1. wurtzite GaP in P63mc, #186: GGA-PBEsol volume 20.1 A^3/atom [experimental value: GaP (F-43m): volume 20.24 Å³/atom (diffraction)]
2. YHBrI in P63mc, #186: rVV10 volume 24.6 A^3/atom
3. In6P2As3Sb in Pmm2, #25: r²SCAN volume 28.6 A^3/atom
4. Ba4Sn11Ge in Imm2: GGA-PBEsol volume 29.7 A^3/atom
5. Ti2NbTe6 in C2/m, #12: optB88-vdW volume 29.3 A^3/atom
6. In3GaAl4Sb7As in Pm: HSE volume 30.5 A^3/atom
7. MoRu2Ni2 in I4mm: r²SCAN+rVV10 volume 12.6 A^3/atom
8. Ca2Y4HfTiP8 in C2/m, #12: GAM volume 21.2 A^3/atom
9. PtCu3 in Fmmm, #69: r²SCAN-L volume 12.8 A^3/atom
10. TlGa3S4 in I422, #97: GGA-PBEsol volume 21.5 A^3/atom
11. CsRbI2Cl12 in R-3m, #166: PET-MAD-S 1.6+D3(BJ) (machine-learned potential) volume 30.7 A^3/atom
12. Mg2Y2AgAu3 in I4mm, #107: r²SCAN+SOC volume 20.4 A^3/atom
13. Ag4Au4Ga2Sb in C2/m, #12: GGA-PBEsol volume 17.4 A^3/atom
14. HfPdNi in I4mm, #107: SevenNet-0 (machine-learned potential) volume 15.8 A^3/atom
15. MgYPd4Sn2 in C2/m, #12: r²SCAN volume 18.1 A^3/atom
16. MgAg2GeTe4 in I-42m, #121: r²SCAN volume 32.0 A^3/atom